DFT results

compound  space group  case  measured  functional  remark  formation energy [eV/atom]
NbAuGa  P6₃/mmc  -  -  r²SCAN  -  -0.22
RuCu₃Al₄  P4/mmm  -  -  rMS-RPBEl  doubtful: it includes the strain energy of another functional's geometry  -0.40
CsRuO₃  R-3m  -  -  GGA-PBEsol  -  -1.29
Co4Pd3  C2/m  spins ferromagnetic  -  BEEF-vdW  doubtful: it includes the strain energy of another functional's geometry  0.09
Ni₂PdCuSn₄  P-3m1  -  -  LDA  doubtful: it includes the strain energy of another functional's geometry  -0.32
Ga₅AlN₃As₃  P3m1  -  -  GGA-PBEsol  -  -0.24
Ba₂GeS₃  C2/c  -  -  LDA  -  -1.55
Co2Cu4AgNi  Pmm2  -  -  GGA-PBEsol  -  0.17
Li₂HfSSe₂  C2/m  -  -  LDA  doubtful: it includes the strain energy of another functional's geometry  -1.41
V4CoNi4  I4/mmm  -  -  vdW-DF-cx  doubtful: it includes the strain energy of another functional's geometry  -0.14
ScAs₃Se₄Te₂  Cm  -  -  LDA  doubtful: it includes the strain energy of another functional's geometry  -0.45
Y₂MnAl₄Ge₂  I4/mmm  -  -  SevenNet-0 (machine-learned potential)  -  -0.59
PtGe  P63/mmc  -  PtGe (Pnma): formation enthalpy = -90.79 kJ/mol (direct synthesis calorimetry)  HSE06  doubtful: it includes the strain energy of another functional's geometry  -0.54
Mg₃CuN  Pm-3m  -  -  GGA-PBEsol  -  -0.32
PbCa₂NP  P4/mmm  -  -  PBEsol+D3(BJ)  -  -0.65
TlAuCdS₂  P2/c  -  -  GGA-PBEsol  -  -0.33
LaPdSb₂  P4/nmm  -  -  SevenNet-l3i5 (machine-learned potential)  -  -0.90
PdFe₂Te₄  C2/m  -  -  GGA-PBEsol  -  -0.17
Y3RuGa3Ge2  P-62m  -  -  r²SCAN  -  -0.83
CoAl₆Ge₂  P-62m  P-62m-type order, 42% pairs of dissimilar atoms  -  LDA  doubtful: it includes the strain energy of another functional's geometry  -0.04
Sc₅Co₄In  P4/mmm  -  -  r²SCAN  -  -0.39
MoIr2Co  Ama2  -  -  TM  doubtful: it includes the strain energy of another functional's geometry  -0.22
Ga₄NAs₃  Pmm2  -  -  GGA-PBEsol  -  -0.23
Cd₂Sn₂S₃Se  R-3m  -  -  PET-OMAD-S (machine-learned potential)  -  -0.49
GeSe2  P41212  -  GeSe2 (phase not stated): formation enthalpy = -90 kJ/mol, or -0.311 eV/atom (298 K)  PBEsol+D3(BJ)  doubtful: it includes the strain energy of another functional's geometry  -0.10
MgHg₂S₃  P-3m1  -  -  HSE06  doubtful: it includes the strain energy of another functional's geometry  -0.47
ZrRuCoAl  F-43m  -  -  vdW-DF2  doubtful: it includes the strain energy of another functional's geometry  -0.56
TiV2N  P4/nmm  -  -  r²SCAN+SOC  -  -1.00
Ni₄InSn₂Sb  I4/mmm  -  -  PET-OMat-S (machine-learned potential)  -  0.09
CsBe4P3  P4/mmm  -  -  GGA-PBEsol  -  -0.38
HgZn₃S₄  R3m  -  -  PET-OMat-S (machine-learned potential)  -  -0.62
W₂MoTe₆  P-6m2  -  -  r²SCAN+rVV10  -  -0.14